DFT results

With r2SCAN+rVV10, we obtain for HBr2 (C2/m) a mean atomic volume of 25 Å³/atom.
Calculations on ScHf₄Ga₄Sb (Pmmn, No. 59) with r2SCAN yield a bulk modulus B of 108 GPa.
With r2SCAN, we obtain for KLaCu₂Sb₂ (C2/m, No. 12) a mean atomic volume of 26 Å³/atom.
Calculations on NaLi₄NBr₂ (R3̄m, No. 166) with r2SCAN yield a ρ_calc of 2.82 g/cc, a decomposition energy (negative if stable) of 29 meV per atom and a cohesive energy (E_coh) of 2.95 eV per atom.
With r2SCAN+rVV10, we obtain for GdAgS2 (R-3m) a maximum local magnetic moment of 6.95 μ_B, a saturation magnetization of 0.00 T and a ferromagnetic stabilization energy relative to the lowest competing magnetic order of -3 meV per magnetic atom.
With HSE06, we obtain for La₃CN (C2/m, No. 12) a mean atomic volume of 24 Å³/atom.
Calculations on PdTeBr (P2₁/m, No. 11) with r2SCAN+rVV10 yield a ρ_calc of 7.12 g/cc, a decomposition energy (negative if stable) of 65 meV per atom, a cohesive energy (E_coh) of 3.18 eV per atom and a density of states at the Fermi level of 0.63 per eV per atom.
Calculations on Rb₅NaSe₃ (Amm2, No. 38) (gap: G0W0, wavelength: 589, thickness: 500) with r2SCAN+rVV10 yield a calculated Kane energy EP of the lowest direct interband transition of 1.16 eV.
Experiment gives Mg2FeH6 (Fm-3m) a bulk modulus of 75.4 GPa (powder, high-pressure synchrotron X-ray diffraction). Calculations on Mg₂FeH₆ (Fm3̄m, No. 225) with PBE yield a bulk modulus B of 79 GPa.
With r2SCAN, we obtain for GaIrO₄ (Cmmm, No. 65) a ρ_calc of 8.69 g/cc, a decomposition energy (negative if stable) of 19 meV per atom, a cohesive energy (E_coh) of 4.88 eV per atom and a density of states at the Fermi level of 0.02 per eV per atom.
With PBE, we obtain for Ta2VPt (Ama2) a ρ_calc of 15.39 g/cc, a decomposition energy (negative if stable) of 21 meV per atom, a cohesive energy (E_coh) of 7.20 eV per atom and a density of states at the Fermi level of 1.16 per eV per atom.
With r2SCAN+rVV10, we obtain for Cs2Ca2BrCl5 (I422) a mean atomic volume of 32 Å³/atom.
Calculations on ferroelectric NaNO₂ with HSE06 yield a net magnetization of 0.0 μB/atom.
Calculations on BaAuTeF (P4/nmm, No. 129) with r2SCAN+rVV10 yield a mean atomic volume of 24 Å³/atom.
With r2SCAN, we obtain for Ca2Rh3ZnP4 (P-4m2) a formation energy from the elements of -0.9 eV per atom.
Calculations on MnOsSi₂ (Fm3̄m, No. 225) with r2SCAN yield a net magnetization of 0.2 μB/atom.
Calculations on half-Heusler TiPdSn (F-43m) with r2SCAN yield a q_Bader(Pd) of -1.46 e.
Calculations on CaIr₂Be₂ (I4/mmm, No. 139) with r2SCAN yield a calculated band-gap energy of 0.0 eV.
With r2SCAN, we obtain for Ba₂CrNbO₆ (R3̄m, No. 166) a calculated smallest direct gap of 2.48 eV.
With r2SCAN+U, we obtain for Mg2FeO4 (C2/c) a mean atomic volume of 11 Å³/atom.
Calculations on Ba₂TeClF₂ (Cmmm, No. 65) with r2SCAN yield a ρ_calc of 4.38 g/cc, a decomposition energy (negative if stable) of 71 meV per atom and a cohesive energy (E_coh) of 4.72 eV per atom.
Calculations on CaLuPt₂P₂ (P6₃/mmc, No. 194) with r2SCAN yield a net magnetization of 0.0 μB/atom.
With r2SCAN, we obtain for Be₃BrF₅ (P1, No. 1) a net magnetization of 0.0 μB/atom.
Experimentally, DyRu2Si2 (I4/mmm) has a volume of 16.04 Å³/atom (diffraction). Calculations on DyRu₂Si₂ (I4/mmm, No. 139) with PBE yield a mean atomic volume of 17 Å³/atom.